According to DFT (r2SCAN), Li$_{6}$Be$_{3}$Si$_{2}$Ge (Imm2) has a volume of 12.0 Å³/atom. At the SevenNet-l3i5+D3(BJ) (machine-learned potential) level, Cu$_{4}$La$_{3}$SbO$_{4}$S$_{2}$Se$_{2}$ (I4mm) shows a volume of 16.6 Å³/atom. At the SevenNet-l3i5 (machine-learned potential) level, Sr$_{2}$PbSnO (P4/mmm) shows a volume of 27.1 Å³/atom. At the SevenNet-0 (machine-learned potential) level, alpha-LiGaO$_{2}$ (R$\bar{3}$m) shows a volume of 9.2 Å³/atom. Experimentally, LiGaO2 (Pna21) has a volume of 10.75 Å³/atom (diffraction). According to DFT (r2SCAN), Sr3CoC3P3 (P63/m) has a volume of 22.9 Å³/atom. At the DFT-PBEsol level, FeCuO (P4/nmm) (remark: not the ground state) shows a volume of 10.2 Å³/atom. At the DFT-PBEsol level, Sc2LiGa2 (P4/mbm) shows a volume of 18.7 Å³/atom. At the DFT-PBEsol level, FrK2H3 (P-3m1) shows a volume of 25.2 Å³/atom. According to HSE06+D3(BJ), ordered Hf$_{0.5}$Zr$_{0.5}$Se$_{5}$ (Amm2) has a volume of 24.5 Å³/atom. At the EAM (force field) level, TaW$_{3}$Mo$_{2}$ (P4/mmm) shows a volume of 16.1 Å³/atom. According to MACE-MPA-0 (machine-learned potential), Sc4Ga2Ge3O15 (Cc) has a volume of 12.5 Å³/atom. According to DFT-PBEsol, AuAg$_{2}$In$_{2}$ (Fmm2) has a volume of 19.3 Å³/atom.